DFT results

[HSE06+D3] monoclinic ZrPoTe2Cl6 (P2): mean atomic volume = 29.2 Å³/atom
[r²SCAN] monoclinic CsWO4H (P21/c): mean atomic volume = 18.6 Å³/atom
[r2SCANh] InAlSiO4 (P63): mean atomic volume = 16.6 Å³/atom
[r²SCAN] orthorhombic PdCaH (Pmma): mean atomic volume = 15.1 Å³/atom
[r2SCAN+rVV10] rhombohedral rubidium thiocyanate (R3m): mean atomic volume = 23.5 Å³/atom
[r²SCAN] cubic silver(II) oxide (Pm-3m): mean atomic volume = 13.2 Å³/atom; vs experiment: AgO (C2/c): volume = 13.33 Å³/atom (diffraction)
[r²SCAN] trigonal AlGa2La3H18 (P-3): mean atomic volume = 9.7 Å³/atom
[r²SCAN] orthorhombic PtPd2LiH2 (Pmm2): mean atomic volume = 10.4 Å³/atom
[r²SCAN] LiTi2TcIn2 (P4/mmm): mean atomic volume = 17.3 Å³/atom
[r²SCAN] orthorhombic RuReP (Pnma): mean atomic volume = 13.2 Å³/atom
[r²SCAN] cubic TlLiCs2F6 (Fm-3m): mean atomic volume = 16.8 Å³/atom
[HSE] trigonal magnesium phosphide (P-3m1): mean atomic volume = 19.4 Å³/atom; vs experiment: Mg3P2 (Pn-3m): volume = 20.75 Å³/atom (diffraction)
[r²SCAN] orthorhombic CdCaNa2Sb2 (Pmc21): mean atomic volume = 27.6 Å³/atom
[r²SCAN] galena (lead sulfide) (Fm-3m): mean atomic volume = 26.6 Å³/atom; vs experiment: volume = 25.91 Å³/atom (150 K, diffraction)
[r2SCAN+rVV10] Rb2MoSe4 (Pnma): mean atomic volume = 33.1 Å³/atom
[HSE06+D3] monoclinic zirconium trisulfide (P21/m): mean atomic volume = 19.8 Å³/atom